Calculated properties

Within r²SCAN+D3(BJ), sphalerite-type cadmium telluride (-0.75% biaxial strain in the (001) plane) is found to have an atomic volume of 34.2 Å^3/atom. As measured, unstrained CdTe (F-43m) has a volume of 34.01 Å³/atom (diffraction).
CsTe2O6 (Fd-3m) was studied in r2SCAN meta-GGA, where its atomic volume equals 15.8 Å^3/atom. When it is measured, the volume is 15.27 Å³/atom (233 K, diffraction).
Within DFT (PBEsol), W5Mo2 (Fmmm) is found to have an atomic volume of 15.6 Å^3/atom.
GeSi₃ (P4̄m2) (-4.5% biaxial strain in the (001) plane) was studied in Tersoff (force field), where its atomic volume equals 19.7 Å^3/atom.
Within DFT (PBE), MgCd₂S₂Se (P3m1) is found to have an atomic volume of 26.3 Å^3/atom.
Within MACE-MPA-0 (machine-learned potential), W₄Ta₃ (C2/m) is found to have an atomic volume of 16.9 Å^3/atom.
1T-TaS2 (P-3m1) was studied in r²SCAN+rVV10, where its atomic volume equals 19.5 Å^3/atom. Measurements on TaS2 (Fmm2) find a volume of 35.06 Å³/atom (diffraction).
Ga₃AlAs₄ (R3m) was studied in PET-MAD-S 1.6 (machine-learned potential), where its atomic volume equals 22.8 Å^3/atom.
BST50 (P4/mmm) was studied in DFT (PBE), where its atomic volume equals 12.6 Å^3/atom.
WC-type niobium nitride was studied in r2SCAN meta-GGA, where its atomic volume equals 10.9 Å^3/atom. Experiment gives it a volume of 10.44 Å³/atom (diffraction).
PbSnBi2 (R3m) was studied in MACE-MPA-0 (machine-learned potential) (remark: doubtful: it relaxed to a cell whose proportions differ from the given one's by over 8%), where its atomic volume equals 35.0 Å^3/atom.
Within PET-OMat-S (machine-learned potential), Sc₃GaN₄ (R3̄m) is found to have an atomic volume of 11.1 Å^3/atom.